We ran r2SCAN+rVV10 on a neutral Cr-on-Sc antisite in ScWCr4 (space group F-43m) (24-atom cell, from the pure elements) and found that its formation energy E_f is 1.0 eV.

We ran GGA-PBEsol on W_Ta in MgTiTa (space group P4/nmm) (site fraction 1/8) and found that its mean density of states in a window of roughly ±0.4 eV centred on E_F is 0.968 states/eV per atom.

When Ca₃STe₂(101̄0) (space group P6₃/mmc) (thickness t = 7.3 Å) is calculated with DFT-LDA (remark: doubtful: the cells may differ in a second way, such as a distortion that only some of them made, so their differences needn't come from the stated change), the theoretical minimum vertical band gap is 0.553 eV.

When W2N3 (P63/mmc) is measured, a = 2.89, c = 15.286 Å. When W₂N₃ (space group P6₃/mmc) is calculated with r2SCAN+rVV10, the a-axis lattice constant is 2.889 Å and the cell parameter along the c axis is 15.37 Å.